Computed values

- ordered Cd0.25Hg0.25Zn0.5Se0.125S0.875 (space group No. 6): PET-OMAD-S (machine-learned potential) transverse sound velocity vt of the polycrystalline aggregate 2.015 km s⁻¹, θD from elastic constants 239.1 K
- La2Ag2O5 (space group C2/m): HSE (remark: doubtful: it includes the strain energy of another functional's geometry) ΔEf -1.9 eV per atom
- Cs3TcO4 (space group I-42m): HSE (remark: doubtful) directionally averaged hole effective mass (harmonic mean) 7.490 m0
- Sr3NiPbO6 (space group No. 167), Se replacing O, substitution level 1/24: r2SCAN+rVV10 calculated largest energy gap near the Fermi level 0.721 eV, calculated energy gap between occupied and unoccupied states 0.721 eV
- NbRhPtPd (space group No. 119), Ir replacing Rh, with 11.1% iridium: LDA electronic density of states near the Fermi level (within about 0.4 eV) 0.706 states/eV per atom
- VMoS2Se2 (space group No. 8): vdW-DF-cx magnetic moment 0.1 μB per atom
- CoPtNi3 (space group No. 107), (1 1 0) surface, slab thickness = 5.5 Å: HISS WF 4.4 eV
- Ca4In2O (space group No. 141), (0 0 1) surface, slab thickness = 20.5 Å: MACE-MPA-0 (machine-learned potential) E_surf 0.6 J m⁻²
- Cs2HfCl4Br2 (space group No. 12): r²SCAN calculated direct band gap 4.198 eV
- ordered Na0.5Li0.5O (space group No. 194), (11-20) surface, slab thickness = 6.6 Å: HSE calculated energy gap 3.8 eV
- Zr8Bi (space group No. 139), (0 0 1) surface, slab thickness = 4.2 Å: SOGGA WF 3.6 eV
- La4AuBr5 (space group No. 12), (0 1 0) surface, slab thickness = 6.1 Å: r²SCAN WF 2.7 eV
- LaCo2AsN (space group Cmcm), (100) surface, 3.7 Å film: GGA-PBEsol WF 3.5 eV
- Pd5Ag4 (space group No. 139), (1 0 0) surface, slab thickness = 12.6 Å: r²SCAN electronic density of states near the Fermi level (within about 0.2 eV) 0.643 states/eV per atom
- AgAu5Cu10 (space group No. 71): EAM (force field) bulk modulus B0 119 GPa
- CaAuAl2 (space group No. 63), In replacing Al, substitution level 1/16: r²SCAN electronic density of states near the Fermi level (within about 0.4 eV) 0.298 states/eV per atom
- CaPtGe (space group No. 198): GGA-PBEsol highest Γ-point phonon frequency of the simulation cell 269.4 1/cm, VRH Poisson's ratio 0.447
- RhPt2Ge4 (space group C2/m), (010) surface, 5.0 Å film: GGA-PBEsol WF 4.7 eV
- Y3InN2 (space group No. 194), Hf replacing Y (6-fold site), substitution level 1/18: LDA (remark: doubtful) electronic density of states near the Fermi level (within about 0.4 eV) 0.427 states/eV per atom
- Hf2ZnIn, (110)-oriented slab, t ≈ 8 Å, outermost In atoms replaced with Mg: v2-sregTM electronic density of states near the Fermi level (within about 0.2 eV) 0.949 states/eV per atom
- SrIn2Bi (space group No. 59), (1 0 0) surface, slab thickness = 9.7 Å: r2SCAN+SOC WF 3.5 eV
- ordered Mg0.25Zn0.75O (space group No. 63), neutral Zn-site vacancy (site 1 of 2), 32-atom supercell: PBEsol0 calculated largest energy gap near the Fermi level 2.354 eV, calculated energy gap between occupied and unoccupied states 0.874 eV, net magnetic moment of the simulation cell (spin only) 2 μB, largest on-site spin moment 0.586 μB; vs observed: Mg0.25Zn0.75O (alloy, P63mc): band gap 3.83 eV (film, optical absorption)
- ordered NbW0.5Mo0.5 (space group No. 123), (1 1 0) surface, slab thickness = 6.8 Å: r²SCAN E_surf 2.9 J m⁻²
- ordered GaP0.25As0.25Sb0.5 (space group No. 160), neutral As-on-Ga antisite (next to 3 P and 1 Sb), 32-atom supercell: r²SCAN electronic density of states near the Fermi level (within about 0.4 eV) 0.056 states/eV per atom
- AgCuCdSnSe4 (space group No. 82), Cl replacing Se, substitution level 1/20: r²SCAN (remark: doubtful) ΔE_sub -0.2 eV
- Nb9Ni2Pt16 (space group No. 12), middle pair: r²SCAN electronic density of states near the Fermi level (within about 0.4 eV) 0.560 states/eV per atom, pair interaction energy (negative = attractive) -0.052 eV
- ZrAgInSn (space group No. 47): LDA electronic density of states near the Fermi level (within about 0.4 eV) 0.411 states/eV per atom
- NaAgF2 (space group No. 166), (0 1 0) surface, slab thickness = 9.8 Å: HISS+SOC E_vac − E_VBM 7.0 eV
- FePdNi3 (space group P-1): GGA-PBEsol magnetic moment 1.0 μB per atom
- ordered ZnS0.2Se0.6Te0.2 (space group No. 160), (11-20) surface, slab thickness = 4.0 Å: HSE electron affinity (EA) 2.9 eV
- ordered Mg1.5Zn0.5ScAu (space group No. 115), Hg replacing Zn, substitution level 1/4: GGA-PBEsol electronic density of states near the Fermi level (within about 0.4 eV) 0.492 states/eV per atom
- PtCu2Al2 (space group P3m1): r2SCAN-L electronic density of states near the Fermi level (within about 0.4 eV) 0.336 states/eV per atom